formula  symmetry  system  theory  volume [Å³/atom]  observed
CuAu-ordered GaInSb2  -  -  DFT (PBEsol)  32.3  -
MgCN2 (magnesium carbodiimide)  R-3m  -  DFT (PBEsol)  10.8  -
NbO6Sr2Zr  I4/m  -  DFT (PBE)  13.8  -
L10 NiPt  -  at a pressure of 16 GPa  MEAM (force field)  12.2  -
In2GaAlO6  Cm  -  DFT (PBEsol)  11.7  -
Mo4N6WZr  P3m1  -  PET-OMat-S (machine-learned potential)  10.4  -
BIn2P3  P3m1  -  DFT (PBE)  21.7  -
Ta2WMo2  C2/m  +1% biaxial strain in the (001) plane  DFT (PBEsol)  16.4  -
Hf2Ni2Sn  P4/mbm  -1% strain applied along the [001] axis  SevenNet-0 (machine-learned potential)  16.9  -
Ga3W2  P4/m  -  PET-OMat-S (machine-learned potential)  15.6  -
Ga2N5SbSc2  I-4m2  -  SevenNet-l3i5 (machine-learned potential)  14.1  -
C3Hf2Si  Cm  -  DFT (PBEsol)  11.9  -
CdSe4Y2  P3m1  at a pressure of 1.5 GPa  revPBE  33.7  -
O6RuSr2Zr  C2/m  +2% strain applied along the [100] axis  MACE-MPA-0 (machine-learned potential)  13.6  -
WMo  Amm2  -1.5% uniaxial strain along [010]  PET-OMat-S (machine-learned potential)  15.9  -
ClFSn  P4/nmm  -  DFT (r2SCAN)  19.7  ClFSn (Pnma): volume = 22.59 Å³/atom (diffraction)
fluorite-type CoSi2  Fm-3m  -0.5% biaxial strain in the (001) plane  GFN1-xTB (tight binding)  13.6  unstrained CoSi2 (Fm-3m): volume = 12.87 Å³/atom (diffraction)
Ge6PbSi4Sn  Pm  -1.5% (010) biaxial strain  DFT (PBE)  24.3  -
HfO6Sr2Zr  P4/mmm  -  DFT (LDA)  13.6  -
C2HfSi  P63mc  at a pressure of 2.5 GPa  PET-OMAD-S (machine-learned potential)  12.9  -
aphthitalite (K3NaO8S2)  -  -  SevenNet-0+D3(BJ) (machine-learned potential)  14.6  volume = 14.59 Å³/atom (diffraction)
KO6Ti2Y  P4/mmm  at a pressure of 1.5 GPa  MACE-MPA-0 (machine-learned potential)  11.7  -
Be2Zn3S3Se2  R3m  -1.5% biaxial strain in the (0001) plane  DFT (PBEsol)  18.0  -
HfMoN2  P4/mmm  -  DFT (r2SCAN)  10.9  -